Simulation summary

Formula	Space group	Case	Method	Remark	Result	measured
Mg₂CdZn₅O₈	Cm, #8	-	HSE06	-	calculated lowest direct bandgap 2.474 eV	-
ZnSnPb₂O₄	I4mm, #107	-	LDA	doubtful: it includes the strain energy of another functional's geometry	formation energy -1.31 eV atom⁻¹	-
Cu3AsP2Cl2	Fmm2	at 1.5 GPa	PBE	-	volume 20.2 A^3/atom	-
Sr2TiN2F2	I4/mmm	at 10 GPa	PBEsol	doubtful	direction-averaged hole mass mh (harmonic mean) 0.853 m_e	-
In₂GaAlO₆	P6̄m2, #187	ε_biax = -0.5% in the (0001) plane	PBE0@PBE	-	calculated lowest direct bandgap 4.219 eV	-
Nb₄As₂O	P6̄m2, #187	-	PBEsol	-	formation energy -0.74 eV atom⁻¹	-
TiMoPt4	F-43m	-	PBEsol	-	volume 16.0 A^3/atom	-
ordered Mg₀.₅Zn₀.₅Se	R3m, #160	under 6 GPa pressure	PET-OMAD-S (machine-learned potential)	-	volume 22.1 A^3/atom	-
KLaSn2O6	P4/mmm	-	PBE+D3	doubtful: it includes the strain energy of another functional's geometry	formation energy -2.15 eV atom⁻¹	-
SnGe₂Si₃N₈	Pm, #6	ε_biax = +2.4% in the (001) plane	PBEsol	-	longest N bond length in the first coordination shell 2.014 Å; relative change in the (001) interplanar spacing -1.723 %	-
CoTi	Pm-3m	on the lattice of CoFe	LAK	-	magnetization M 0.42 μB per atom	-
ordered Cd₀.₅Zn₀.₅Te	P3m1, #156	ε_biax = -0.8% in the (0001) plane	HSE06@PBE	-	calculated lowest direct bandgap 1.641 eV	-
C14 Laves phase NbFe₂	-	under biaxial strain of +2% in the (0001) plane, other dimensions fixed	PBE	doubtful	strain energy Es 12.37 meV per atom	-
ordered Ga₀.₇₅Al₀.₂₅N	Pm, #6	-	HSE03	-	calculated electronic band gap 3.51 eV	Ga0.75Al0.25N (alloy, P63mc): band gap = 3.95 eV (film, 106 nm, 300 K, spectroscopic ellipsometry)
wurtzite InSb	P6₃mc, #186	ε_biax = +3% in the (112̄0) plane	PBE	-	relative change in the (112̄0) interplanar spacing -1.793 %	-
Fe₃CoPt₄	C2/m, #12	-	r2SCAN	-	DOS near EF (about ±0.2 eV) 0.495 states/eV per atom; spin polarization around the Fermi energy -43.03 %; maximum local spin moment 3.313 μB	-
WMo3S8	Imm2	-	PET-OMat-S+D3(BJ) (machine-learned potential)	without LO-TO splitting	ω_max(Γ) 461 1/cm	-
Zr₈Mo₄CN₃	P3̄m1, #164	under 16 GPa pressure	PBE	-	calculated electronic band gap 0.00 eV	-
normal spinel MgIn₂O₄	-	under 15 GPa pressure	HSE06@PBE	-	calculated electronic band gap 3.96 eV	-
ordered GeS₀.₂₅Se₀.₇₅	P4/mmm, #123	-	PBE	-	lowest zone-centre optic mode frequency (negative when imaginary) -127.0 1/cm	-
SrAuSi₃	I4mm, #107	ε_biax = +2.25% in the (001) plane	PBE+D4	-	volume 19.4 A^3/atom	-
Sc₂In₃Al₃N₈	Cmm2, #35	-	PBE	-	volume 13.5 A^3/atom	-
wurtzite ZnO	-	under 10 GPa pressure	PBE	doubtful	average electronic part of the relative permittivity 5.149	ZnO (P63mc) at ambient pressure: electronic permittivity = 3.7
InGa3O6	Cm	-	MACE-MPA-0+D3(BJ) (machine-learned potential)	-	formation energy -1.93 eV atom⁻¹	-